Simulation summary

crystal & space group & system & functional & remark & result & measured \\
\hline
NaAlPH & P3m1 & (10-12) surface & r²SCAN & may be polar & surface energy σ 0.79 J m⁻² & - \\
Cd$_{2}$SiTe$_{4}$ & No. 121 & temperature: 300, doping: 20 & a constant relaxation time in r2SCAN with spin-orbit coupling & - & Seebeck coefficient at 300 K and an electron concentration of 10²⁰ cm⁻³ in the constant relaxation time approximation -167 uV/K; S (p-type, 10²⁰ cm⁻³, 300 K, constant τ) 174 uV/K & - \\
CrB-type BMn (1 0 1) surface & - & - & r²SCAN & - & workfunction 4.87 eV & - \\
NiIrSi & F-43m & - & PBEsol+DMFT at 600 K with a fixed double counting, paramagnetic & - & paramagnetic DMFT band gap 0.0 eV; correlation-induced mass enhancement calculated with DMFT 1.15; DMFT Sommerfeld coefficient C$_{el}$/T per formula unit 3.3 mJ/(mol K²); maximum DMFT instantaneous local moment √⟨m_z²⟩ 0.99 μ_B; largest persistent on-site moment along one axis in the paramagnetic DMFT solution 0.03 μ_B & - \\
β-BFe & - & - & r²SCAN & - & net magnetic moment μ 0.00 Bohr magnetons per atom & saturation moment per atom = 0.56 μB (extrapolated to 0 K) \\
MgNi$_{2}$Si$_{2}$ & No. 63 & - & r²SCAN & - & cell volume per atom 13.9 Å3/atom & - \\
K2Pb2Se3 & C2/c & (100) surface & r2SCAN+rVV10 & - & surface energy σ 0.31 J m⁻² & - \\
BLaMn & No. 129 & - & r²SCAN & - & shear modulus G 25 GPa; Young's modulus 64 GPa & - \\
Li8TiO6 & R-3 & - & r²SCAN & - & shear modulus G 76 GPa; Young's modulus 186 GPa & - \\
Co$_{3}$Fe$_{2}$Mn & No. 123 & - & OFR2 & - & site magnetic moment (max.) 3.15 μ_B; magnetization 2.39 T; magnitude of the spin polarisation P at the Fermi energy 46 %; ferromagnetic stabilization energy relative to the lowest competing magnetic order 151 meV per magnetic atom & - \\
BaF$_{4}$Sr & No. 141 & - & the RPA on formation and cohesion (on r2SCAN's orbitals) & - & RPA cohesive energy 5.18 eV/atom; formation energy in the random phase approximation -4.15 eV/atom & - \\
LiN$_{2}$P & No. 122 & - & derived from diffusion Monte Carlo on cohesion (with LDA's fixed nodes) and from the RPA on formation and cohesion (on r2SCAN's orbitals) & - & RPA underestimate of E$_{coh}$ 0.17 eV/atom & - \\
ZnMnS2 & P3m1 & - & r2SCAN+U & - & formation energy from the elements -1.03 eV/atom & - \\
OsPr$_{3}$Si & No. 69 & - & r²SCAN & 4f moments left out; the magnetic order is undecided & site magnetic moment (max.) 0.08 μ_B; magnetization 0.05 T; magnitude of the spin polarisation P at the Fermi energy 17 % & - \\
Ag$_{3}$Al$_{2}$Ba & No. 191 & - & r²SCAN & - & net magnetic moment μ 0.00 Bohr magnetons per atom & - \\
NaO$_{6}$SbTe & No. 74 & - & r²SCAN & - & ρ 4.66 g cm⁻³; decomposition energy (negative if stable) 32 meV atom⁻¹; cohesive energy (E$_{coh}$) 3.98 eV/atom & - \\
monoclinic Cu$_{2}$S$_{3}$Si (0 2 1) surface & No. 9 & - & r²SCAN & may be polar & surface energy σ 0.53 J m⁻² & - \\
GeHfOs & No. 189 & - & the RPA on formation and cohesion (on r2SCAN's orbitals) & - & RPA cohesive energy 6.89 eV/atom; formation energy in the random phase approximation -0.598 eV/atom & - \\
Fe3Al2B2 & Cmmm & no spin & r²SCAN & - & ρ 6.07 g cm⁻³; cohesive energy (E$_{coh}$) 4.97 eV/atom; D(E$_{F}$) 0.763 per eV per atom & - \\
MgNiO$_{4}$Sn & No. 74 & - & r²SCAN & - & formation energy from the elements -1.98 eV/atom & - \\
K4BeAs2 & R-3m & - & r2SCAN+rVV10 & - & ρ 2.22 g cm⁻³; decomposition energy (negative if stable) -48 meV atom⁻¹; cohesive energy (E$_{coh}$) 2.51 eV/atom & - \\
N$_{3}$ScY$_{2}$ & No. 164 & - & r²SCAN & - & ρ 5.40 g cm⁻³; decomposition energy (negative if stable) 52 meV atom⁻¹; cohesive energy (E$_{coh}$) 6.42 eV/atom & - \\
AsSe$_{2}$ & No. 5 & - & the RPA on formation and cohesion (on r2SCAN's orbitals) & from grey As & formation energy in the random phase approximation -0.11 eV/atom & - \\
Ga$_{2}$O$_{7}$Si$_{2}$ (1 1 $\bar{1}$) surface & No. 15 & - & r²SCAN & - & surface energy σ 0.88 J m⁻² & - \\
AuNb & No. 59 & - & r²SCAN & - & cell volume per atom 17.7 Å3/atom & - \\
Co$_{3}$Si & No. 194 & - & revTPSS & - & shear modulus G 127 GPa; Young's modulus 333 GPa & - \\
Sb$_{3}$Se$_{4}$ & No. 12 & - & optB86b-vdW & - & formation energy from the elements -0.18 eV/atom & - \\
BaFe$_{2}$O$_{5}$Y & No. 51 & - & r2SCAN+U & - & cell volume per atom 13.0 Å3/atom & volume = 12.96 Å³/atom (diffraction) \\
As$_{2}$Co$_{7}$O$_{12}$ & No. 74 & - & r2SCAN+U & - & cell volume per atom 10.7 Å3/atom & - \\
CuGdO$_{2}$ & No. 166 & transition: Néel & HSE06 fit to orders & - & Curie–Weiss temperature Θ$_{CW}$ from a spin-model fit to HSE06 energies of magnetic orders -16 K & - \\
Sc$_{4}$SeTe$_{3}$ & No. 65 & - & r²SCAN & - & ρ 5.49 g cm⁻³; decomposition energy (negative if stable) 75 meV atom⁻¹; D(E$_{F}$) 0.62 per eV per atom & - \\
delafossite AgScO2 & R-3m & - & AFQMC on cohesion (against r2SCAN+rVV10) & - & change in cohesive energy on going from DFT to auxiliary-field QMC -0.22 eV/atom & - \\